Simulation summary

formula, symmetry, system, method, remark, result, measured
SrPdF6, R-3m, -, r²SCAN, doubtful, hole effective mass (harmonic mean over directions) 4.506 m_e, -
Au2Cu3InSn6, P-3m1, -, r²SCAN, -, electronic density of states near the Fermi level (within about 0.4 eV) 0.384 states/eV per atom, -
Zr4NiZn3(110) slab, P4/mmm, film 4.6 angstroms in thickness, GGA-PBEsol, -, surface formation energy 1.8 J m-2, -
ordered InP0.5Sb0.5(110) slab, Amm2, film 6.4 angstroms in thickness, r²SCAN, -, surface formation energy 0.3 J m-2, -
PdPt3Ni4Ge2Ti2, I4mm, -, LDA, "doubtful: the average over energy may be far from the value at the Fermi level itself, and can even change the other way", electronic density of states near the Fermi level (within about 0.4 eV) 0.476 states/eV per atom, -
ZrAgZn2, P4/mmm, "neutral antisite zinc on the zirconium sublattice (Zn_Zr), 32-atom cell, μ_i = μ_i(pure element)", PET-MAD-S 1.6 (machine-learned potential), -, energy of formation 0.8 eV, -
HfN, P63/mmc, "carbon replacing nitrogen (C_N), 1 of 24 replaced", HSE, doubtful: it includes the strain energy of another functional's geometry, substitution energy 1.6 eV, -
YbAl2Ge2, P-3m1, -, r²SCAN+SOC, -, mean atomic volume 21 Å^3/atom, "volume = 21.38 Å³/atom (293 K, diffraction)"